First-principles data

LDA gives tetragonal PdRhTi4 [P4/mmm, tetragonal] a DOS near EF (about ±0.2 eV) of 0.717 states/eV per atom. WC predicts that L10 FePt [P4/mmm] (at 12 GPa) has a DOS near EF (about ±0.2 eV) of 0.645 states/eV per atom, a ⟨vF⟩ of 5.103 10⁵ m/s, a spin polarization near the Fermi level of -31.46 % and a maximum site-projected spin moment of 2.855 μB. In the lab, FePt (P4/mmm) shows an ordered moment of 2.8 μB (for Fe, by neutron diffraction, on a bulk sample). MS2 predicts that tetragonal NiNbSi [I4/mmm, tetragonal] has a DOS near EF (about ±0.2 eV) of 0.658 states/eV per atom. LDA (VWN) predicts that trigonal Sn2Ir2Mg [P-3m1, trigonal] (-0.75% biaxial strain in the (11-20) plane) has a DOS near EF (about ±0.2 eV) of 0.413 states/eV per atom. rMS-RPBEl gives tetragonal Au2Mg2Ca [I4/mmm, tetragonal] a DOS near EF (about ±0.2 eV) of 0.415 states/eV per atom. PBEsol gives Zr4N2SbS [P-6m2] (remark: doubtful: the average over energy may be far from the value at the Fermi level itself, and can even change the other way) a DOS near EF (about ±0.2 eV) of 0.404 states/eV per atom. rev-vdW-DF2 predicts that CaTiPt2Sn [I-4m2] has a DOS near EF (about ±0.2 eV) of 0.763 states/eV per atom. HSE06+D3(BJ) gives monoclinic AlInSe2Te [Cm, monoclinic] (-0.8% biaxial strain in the (001) plane) a DOS near EF (about ±0.2 eV) of 0.047 states/eV per atom, a strain energy of 1.264 meV atom⁻¹ and an average of the two in-plane principal stresses (tension taken as positive) of -1.068 GPa. r2SCAN+D3(BJ) gives NaCl-type HgO a DOS near EF (about ±0.2 eV) of 0.368 states/eV per atom and a ⟨vF⟩ of 3.017 10⁵ m/s. PBEsol gives tetragonal Al2Ag2La [I4/mmm, tetragonal] (-0.75% biaxial strain in the (110) plane) a DOS near EF (about ±0.2 eV) of 0.621 states/eV per atom, a strain energy of 0.748 meV atom⁻¹ and an average of the two in-plane principal stresses (tension taken as positive) of -0.842 GPa. LAK gives orthorhombic AlCuRu2 [Pmmm, orthorhombic] (on the lattice of Pt2CuAl) a DOS near EF (about ±0.2 eV) of 1.400 states/eV per atom and a ⟨vF⟩ of 3.006 10⁵ m/s. r²SCAN predicts that monoclinic SnAg4In [C2/m, monoclinic] has a DOS near EF (about ±0.2 eV) of 0.283 states/eV per atom. PBEsol predicts that monoclinic Al2W3Si4 [C2, monoclinic] has a DOS near EF (about ±0.2 eV) of 0.421 states/eV per atom, a GH of 150.7 GPa, a Hill-averaged Young's modulus of 365.8 GPa, a Poisson's ratio (Voigt–Reuss–Hill average) of 0.214, a longitudinal wave speed cL in a polycrystal of 6.575 km s⁻¹ and a shear sound speed (polycrystalline) of 3.967 km s⁻¹. r2SCAN+SOC predicts that hexagonal Zr2S [P63/mmc, hexagonal] (+1.5% uniaxial strain along [0001], other dimensions held) has a DOS near EF (about ±0.2 eV) of 0.426 states/eV per atom, a strain energy of 3.813 meV atom⁻¹ and a uniaxial stress σ (positive in tension) of 3.844 GPa. PBEsol predicts that orthorhombic Sn2CuAu2Co [Immm, orthorhombic] (+1.5% uniaxial strain along [100]) (remark: not the ground state) has a DOS near EF (about ±0.2 eV) of 0.656 states/eV per atom, a spin polarization near the Fermi level of -35.43 %, a maximum site-projected spin moment of 0.938 μB, a strain energy of 1.093 meV atom⁻¹ and a uniaxial stress σ (positive in tension) of 1.254 GPa. PBEsol gives cubic PbCo2Sc [Fm-3m, cubic] a DOS near EF (about ±0.2 eV) of 0.411 states/eV per atom, a ⟨vF⟩ of 4.151 10⁵ m/s, a spin polarization near the Fermi level of 65.83 % and a maximum site-projected spin moment of 0.663 μB. HSE06 predicts that Ba4Hg [I4/m] has a DOS near EF (about ±0.2 eV) of 1.008 states/eV per atom, a GH of 6.28 GPa, a Hill-averaged Young's modulus of 15.93 GPa, a c11 of 15.81 GPa, a c12 of 10.83 GPa and a c13 of 5.72 GPa. PBEsol predicts that orthorhombic AlMoTi2N2 [Imm2, orthorhombic] (at 8 GPa) has a DOS near EF (about ±0.2 eV) of 0.630 states/eV per atom. PBEsol gives rhombohedral ZnIr2Sr [R-3m, rhombohedral] a DOS near EF (about ±0.2 eV) of 0.825 states/eV per atom, a ⟨vF⟩ of 2.524 10⁵ m/s, a GH of 36.68 GPa, a Hill-averaged Young's modulus of 97.63 GPa, a c11 of 278.3 GPa and a c12 of 110.0 GPa. HSE06 predicts that MoP2 [Cmc21] (+6.75% shear strain between [001] and [010]) has a DOS near EF (about ±0.2 eV) of 0.118 states/eV per atom, a strain energy of 35.58 meV atom⁻¹ and a τ of 11.63 GPa. r²SCAN gives L12 Ir3Ti (+2% biaxial strain in the (111) plane, other dimensions held) a DOS near EF (about ±0.2 eV) of 0.698 states/eV per atom, a ⟨vF⟩ of 4.637 10⁵ m/s, a strain energy of 26.82 meV atom⁻¹ and an average of the two in-plane principal stresses (tension taken as positive) of 14.17 GPa. LDA gives NaZr2SbTe2 [R-3m] a DOS near EF (about ±0.2 eV) of 0.345 states/eV per atom. LDA predicts that V7Pt [I4/mmm] has a DOS near EF (about ±0.2 eV) of 0.747 states/eV per atom. mBEEF gives cubic CrV [Pm-3m, cubic] (on the lattice of VMo) a DOS near EF (about ±0.2 eV) of 1.287 states/eV per atom, a ⟨vF⟩ of 3.706 10⁵ m/s and a maximum site-projected spin moment of 0.012 μB.